tetragonal MgY2S3 in I4/mmm; r2SCAN+SOC; N(E) within ~0.2 eV of E_F 0.257 states/eV per atom
orthorhombic SrO2 in Immm; HISS; calculated lowest direct bandgap 5.469 eV
CdGe2O5 in P-1, Bi substituting for Cd, 1 in 4; HSE (remark: doubtful: it includes the strain energy of another functional's geometry); substitutional energy 2.4 eV
orthorhombic Mg3Cd4ZnO8 in Pmm2, neutral Mg monovacancy (site 2 of 2), simulation box of 32 atoms; r²SCAN; total spin moment per cell 1.979 μB; largest on-site spin moment 0.229 μB
orthorhombic WSSe in Pmma; HSE12s; calculated lowest direct bandgap 1.748 eV; hole effective mass (harmonic mean over directions) 0.682 m_e; vs lab value: WSSe (alloy, P63/mmc): optical gap 1.77 eV (1 layer, micro-photoluminescence peak)
(11-20)-oriented trigonal Na2Ta2SeS3 surface in P3m1, 8.5 Å slab; HLE17; work function φ 4.5 eV
trigonal LaTlI in P-3m1, 2D form, layer number N = 1; rVV10; cleavage energy E_cl 0.3 J/m2
rhombohedral SrMo6PS7 in R-3, pair in the far arrangement; r²SCAN; shortest P···P pair distance d_min 5.638 Å